At the optB88-vdW level, CeMoO4Cl (Pc) shows a spin moment of cerium of 0.81 μB and a spin moment of molybdenum of 0.07 μB.
According to vdW-DF-cx, Zr5Ge3 (P6_3/mcm) has a volume of 19.4 A^3/atom.
Experimentally, Ti3Au (Pm-3n) has a = 5.097 Å (A15). According to r2SCAN+D3, β-Ti3Au (Pm-3n) has a unit-cell edge length a of 5.053 Å.
At the HSEsol level, Y5Pb3 (P6_3/mcm) shows a net magnetic moment μ of 0.00 μB per atom.
Measurements on MnFe2O4 (Fd-3m) find a = 8.499 Å (jacobsite, spinel, 298 K, X-ray diffraction). At the revPBE level, spinel MnFe2O4 (Fd-3m) shows a unit-cell edge length a of 8.529 Å.
Experimentally, ZnMn2O4 (I41/amd) has a highest zone-centre phonon of 679 cm⁻¹ (tetragonal spinel, ceramic, 300 K, micro-Raman scattering). At the r2SCAN0 level, zinc manganese oxide (I4_1/amd) (remark: without LO-TO splitting) shows a highest phonon wavenumber at q = 0 (without LO–TO splitting) of 716 cm^-1.
When Ru3Sn7 (Im-3m) is measured, the volume is 20.46 Å³/atom (293 K, diffraction). According to GGA-PBE, Ru3Sn7 (Im-3m) has a volume of 21.2 A^3/atom.
Experimentally, TbPO4 (I41/amd) has a volume of 12.18 Å³/atom (diffraction). At the optB86b-vdW level, zircon-type terbium orthophosphate shows a volume of 12.1 A^3/atom.
When BP (F-43m) is measured, the volume is 11.68 Å³/atom (diffraction). At the r²SCAN level, zinc-blende boron monophosphide shows a volume of 11.7 A^3/atom.
When RbClO3 (R3m) is measured, the formation enthalpy is -392.4 kJ/mol (298 K). At the HSE level, rubidium chlorate (R3m) shows an E_form of -0.69 eV/atom.
Measurements on GaAs (F-43m) find a highest zone-centre phonon of 268.2 cm⁻¹ (far-infrared ellipsometry). According to r2SCAN, harmonic, gallium(III) arsenide (remark: without LO-TO splitting) has a highest phonon wavenumber at q = 0 (without LO–TO splitting) of 265 cm^-1.
In experiments on In2Te3 (F-43m), the formation enthalpy is -45.8 kcal/mol (298 K). At the vdW-DF-cx level, diindium tritelluride (Imm2) shows an E_form of -0.23 eV/atom.
Experiment gives Cd3As2 (I41/acd) a = 12.6, c = 25.4 Å (tetragonal). According to r2SCANh, α-tricadmium diarsenide (I4_1/acd) has a unit-cell edge length a of 12.787 Å and a c-axis lattice parameter of 25.298 Å.
As measured, Gd3Ga5O12 (Ia-3d) has a = 12.383 Å (cubic, single crystal). According to DFT-LDA, GGG (Ia-3d) has a unit-cell edge length a of 12.220 Å.
As measured, GdPt (Pnma) has a net moment of 3.35 μB/atom (at 4.2 K, from the spontaneous magnetisation). At the PBE+D3 level, GdPt (Pnma) (remark: in its own antiferromagnetic order) shows a net magnetic moment μ of 0.00 μB per atom.
Measurements on BeO (P63mc) find a bulk modulus of 220.1 GPa (298 K, isothermal). At the BLYP level, α-beryllia shows a bulk elastic modulus of 204 GPa.
Measurements on Ti2GeC (P63/mmc) find a bulk modulus of 211 GPa (298 K, compression). At the SCAN level, Ti2GeC MAX phase shows a bulk elastic modulus of 170 GPa.
At the optB88-vdW level, perite PbBiO2Cl shows an E_form of -1.48 eV/atom.
When CsDyZnTe3 (Cmcm) is measured, the volume is 35.46 Å³/atom (153 K, diffraction). According to revTPSS, CsDyZnTe3 (Cmcm) has a volume of 36.3 A^3/atom.
At the r²SCAN level, RbPb2Br5 (I4/mcm) shows an E_form of -1.33 eV/atom.
In the lab, CsErZnSe3 (Cmcm) shows a volume of 29.45 Å³/atom (153 K, diffraction). At the SCAN level, CsErZnSe3 (Cmcm) shows a volume of 29.7 A^3/atom.
When K2Sn2S5 (C2/c) is measured, the band gap is 2.36 eV (monoclinic). According to DD-RSH-CAM with spin-orbit coupling, K2Sn2S5 (C2/c) (after r2SCAN+rVV10 structural relaxation) has a calculated bandgap energy of 3.03 eV.
Experiment gives OsTe2 (Pa-3) a = 6.382 Å (pyrite type). According to r2SCAN+D3, osmium ditelluride (Pa-3) has a unit-cell edge length a of 6.411 Å.
At the revPBE+D3 level, theta-Fe4Al13 (C2/m) shows a spin moment of iron of 0.00 μB.